Simulation summary

Calculations on TiSnSr2O6 (I4/m) with MACE-MPA-0+D3(BJ) (machine-learned potential) yield an average volume per atom of 12.7 Å^3/atom.
With GFN1-xTB (tight binding), we obtain for vanadium(III) nitride (P63/mmc) a lowest zone-centre optic mode frequency (negative when imaginary) of 192.3 1/cm.
Calculations on ordered In0.75Ga0.25Sb (P3m1) (+3% biaxial strain in the (0001) plane) with PET-MAD-S 1.6 (machine-learned potential) yield an E_strained − E_unstrained of 16.97 meV/atom and a direction-averaged in-plane stress σ_ip (positive for tension) of 2.590 GPa.
Calculations on ordered In0.5Ga0.5Se (R3m) (+1% biaxial strain in the (0001) plane) with PBE+D3(BJ) (remark: without LO-TO splitting) yield a highest Γ-point phonon frequency of 263 1/cm.
Calculations on a sheet of SnGe5Te3Se3 with HSEsol yield a calculated minimum direct energy gap of 1.091 eV.
With DFT (PBEsol), we obtain for Ba3Ti2SnO9 (Cmmm) a d_max from Ba to its first coordination shell of 2.893 Å.
Calculations on orthorhombic lanthanum dititanate (Cmc21) (+1.2% shear strain between [010] and [100]) with r²SCAN+SOC yield a m_e* of 1.55 m_0.
Calculations on a sheet of ZrTiTe4 (-1.2% biaxial strain in its plane) with DFT (PBE) yield an E_strained − E_unstrained of 2.817 meV/atom and an avg. in-plane σ_2D (tension > 0) of -0.617 N/m.
Calculations on B4SbAs3 (P-43m) with DFT (PBE) yield a calculated band gap of 1.02 eV.
With MEAM (force field), we obtain for Co9Fe2Mn (P4/mmm) a compression modulus of 204 GPa.
Calculations on Sn2Ag3Cu3 (P4mm) with RPBE yield a D(E) averaged from about 0.2 eV below to about 0.2 eV above E_F of 0.297 states/eV per atom.
Calculations on ordered Si0.5Sn0.5 (C2/c) (+1% biaxial strain in the (001) plane) with MACE-MPA-0 (machine-learned potential) (remark: without LO-TO splitting) yield a highest Γ-point phonon frequency of 379 1/cm.
With DFT (PBE), we obtain for ordered Mg0.75Cd0.125Zn0.125O (P4/mmm) (+1% uniaxial strain along [001]) a m_e* of 0.27 m_0.
Calculations on Cs2FCl (R-3m) with DFT (PBEsol) yield a m_e* of 0.40 m_0.
With DFT (LDA), we obtain for GaRbH4 (I-4m2) (+3% shear strain between [001] and [110]) a harmonic average of the effective mass of holes over crystal directions of 0.863 m_0, an E_strained − E_unstrained of 0.066 meV/atom and a shear component of the stress tensor of 0.060 GPa.
Experiment gives unstrained CsPbBr3 (Pnma) a hole mass of 0.24 m_e (single crystal, angle-resolved photoelectron spectroscopy). Calculations on cubic CsPbBr3 (Pm-3m) (+2.4% uniaxial strain along [110], other dimensions held) with DFT (PBE) yield a harmonic average of the effective mass of holes over crystal directions of 0.195 m_0, an E_strained − E_unstrained of 2.160 meV/atom and a uniaxial stress σ (positive in tension) of 0.651 GPa.